formula & space group & system & theory & result & experiment \\
\hline
Au2 Nb3 & I4/mmm, tetragonal & - & r2SCAN & magnetic moment per atom 0.00 μ_B/atom & - \\
LaRuGeSi & Cmcm & - & r2SCAN & V/N 19.8 Å³/atom & - \\
Al3 La1 Pt2 & P6/mmm, hexagonal & - & r2SCAN+rVV10 & theoretical band gap 0.00 eV & - \\
1T-Li2NiO2 & - & - & a learned potential, at 300 K with vibrations, on a structure that the potential relaxed and DFT didn't & vibrationally corrected equilibrium volume at 300 K (machine learning interatomic potential) 8.37 Å³/atom & Li2NiO2 (Immm): volume = 9.39 Å³/atom (diffraction) \\
Bi(HF2)3 & Pm-3 & - & HSE06 & V/N 9.6 Å³/atom & - \\
BNH2 & Amm2 & - & HSE06+D3 & magnetic moment per atom 0.00 μ_B/atom & - \\
Ag1 Pd2 Ra2 & Immm, orthorhombic & - & PBE & enthalpy of formation -0.39 eV/atom & - \\
Hf1 Te1 & P4/nmm, tetragonal & - & isotropic Eliashberg theory in PBEsol & Tc (isotropic Migdal–Eliashberg) 2.0 K & - \\
AlPS4 & P-42c & - & r2SCAN & mh* along the heaviest direction 1.81 m_0; VB1–VB2 splitting at the VBM 0.84 eV; smallest vertical gap to the next band up among states near the conduction band edge 0.55 eV; smallest separation ΔE_min to the next band for near-edge hole states 0.61 eV; limited conduction-band density-of-states mass md from r²SCAN 1.12 m_0 & - \\
Ge1 N2 Sr1 & R-3m, rhombohedral & - & r2SCAN+rVV10 & magnetic moment per atom 0.00 μ_B/atom & - \\
Cs1 K3 Se2 & Pn-3m, cubic & - & r2SCAN+rVV10 & magnetic moment per atom 0.00 μ_B/atom & - \\
Bi3 Na1 Pt2 & R3m, rhombohedral & - & r2SCAN with spin-orbit coupling & r2SCAN mean spin splitting at EF 148 meV & - \\
1111-type CaFeAsH & - & - & r2SCAN & magnetic moment per atom 0.00 μ_B/atom & - \\
layered Cs3Sb2I9 & - & - & DD-r2SCANH with spin-orbit coupling & Eg^dir − Eg (DD-r2SCANH) 0.03 eV & - \\
MgCd3Se4 & P-43m & start: r²SCAN & derived from G₀W₀@r2SCAN & theoretical absolute difference between the G0W0 band gap and 2.3 eV 0.14 eV & - \\
Au1 Sb1 Sr1 & P6_3/mmc, hexagonal & - & r2SCAN+rVV10 & ρ_calc 8.12 g cm⁻³; E_compound − E_competing phases -133 meV/atom; cohesion energy 3.85 eV/atom; electronic DOS g(EF) 0.03 per eV per atom & - \\